Q: What does GFN1-xTB (tight binding) give for Sn2GeSi7 (Imm2, orthorhombic)?
A: The volume is 24.0 Å³ per atom.

Measurements on unstrained MgLa (Pm-3m) find a volume of 31.29 Å³/atom (diffraction).
Q: What does PBE give for CsCl-type MgLa (-1% biaxial strain in the (110) plane)?
A: The volume is 30.7 Å³ per atom.